Simulation summary

r2SCAN run on Bi2O5Zn in Pbca, orthorhombic finished: heat of formation = -1.20 eV per atom
r2SCAN+rVV10 run on ε-GaSe finished: K_0 = 32 GPa [experiment: bulk modulus 34 GPa (give or take 2, by compression)]
Meep, on r2SCAN run on Cu3Sc2Si in P6_3/mmc, hexagonal finished: extinction ratio of the wire grid at 365 nm = 24.5 dB, wire-grid transmission for the passed polarisation at 365 nm = 65 %
r2SCAN+rVV10 run on CdTe5Zn4 (312) surface in I-4, tetragonal finished: surface energy γ = 0.42 J/m2
r2SCAN run on BaGdSb in I4/mmm, tetragonal finished: magnetization M = 2.75 Bohr magnetons per atom
the Bethe-Salpeter equation for an X-ray absorption spectrum (on r2SCAN's bands) run on C4KN4Tl in I4_1/a, tetragonal finished: σ_abs at the first N K-edge XAS peak (BSE) = 9.91 Mb
r2SCAN run on Ag5AuCd4 in P-1, triclinic finished: theoretical VBM–CBM gap = 0.00 eV
r2SCAN run on AgBS2 in I-42d finished: density = 4.70 g cm⁻³, decomposition energy (negative if stable) = 44 meV atom⁻¹, cohesive energy per atom = 4.07 eV per atom